Simulation summary

1. trigonal InGa₅P₅As [P3m1], +1% uniaxial strain along [0001]: PBE volume 22.4 Å³ per atom
2. tetragonal SnSi₂Ge₃ [I-4m2], +1.5% biaxial strain in the (001) plane: GFN1-xTB (tight binding) volume 24.8 Å³ per atom
3. Ni3Zn3Ge2 [Pm]: PBEsol mean density of states in a window of roughly ±0.2 eV centred on EF 0.386 states/eV per atom
4. hexagonal ScAl₂N₃ [P6₃mc], +2.25% shear strain between [1-100] and [11-20]: PBEsol minimum optical phonon frequency ω_min at the Γ point (imaginary modes negative) 74.25 1/cm, orientationally averaged electronic relative permittivity εr,∞ 5.553, n∞ (orientational average) 2.357
5. tetragonal plumbous oxide, -0.5% biaxial strain in the (001) plane: LDA volume 18.7 Å³ per atom; vs experimental value: unstrained PbO (P4/nmm): volume = 19.83 Å³/atom (295 K, diffraction)
6. hexagonal close-packed elemental thallium, at 3 GPa: PBE in-plane ρλ product 11.85 10⁻¹⁶ Ω m², ρλ product along [001] 8.237 10⁻¹⁶ Ω m²
7. tetragonal Sr₂CrVO₆ [P4/mmm], P4/mmm order with 33% unlike pairs: PBE volume 11.5 Å³ per atom
8. hexagonal LaRu₃Si₂ [P6/mmm], +2.4% biaxial strain in the (0001) plane: PET-OMAD-S (machine-learned potential) total energy per atom referenced to zero strain 5.099 meV atom⁻¹, mean biaxial stress (tension positive) -0.254 GPa
9. monoclinic scandium orthoaluminate [C2/m], +0.75% biaxial strain in the (001) plane: PET-OMat-S (machine-learned potential) total energy per atom referenced to zero strain 1.196 meV atom⁻¹, mean biaxial stress (tension positive) 2.406 GPa
10. tetragonal Ga₂AlAs₃ [I-4m2]: PBE aggregate compressional wave velocity VP 5.069 km/s, S-wave velocity of the polycrystalline material 2.974 km/s, Debye characteristic temperature from elastic data 341.8 K
11. wurtzite indium monoantimonide, +1.6% biaxial strain in the (0001) plane: r2SCAN calculated Eg 0.00 eV; vs experimental value: unstrained InSb (sphalerite, F-43m): band gap = 0.18 eV (at Γ)
12. willemite-II trisilicon tetranitride [I-43d]: vdW-DF bulk elastic modulus 234 GPa; vs experimental value: Si3N4 (β, P63/m): bulk modulus = 234 GPa
13. monoclinic B₂NAs [C2/m]: r2SCAN mean density of states in a window of roughly ±0.2 eV centred on EF 0.112 states/eV per atom
14. PbHgSe2, sheet, -0.75% biaxial strain in its plane: r2SCAN (remark: without LO-TO splitting) highest Γ-point phonon frequency 167 1/cm
15. trigonal ordered In₀.₅Ga₀.₅N [P3m1]: r2SCAN effective mass of electrons 0.08 m0
16. Li2TaNbO6 [R-3], +3% biaxial strain in the (0001) plane, other dimensions held: PBE (remark: without LO-TO splitting) highest Γ-point phonon frequency 840 1/cm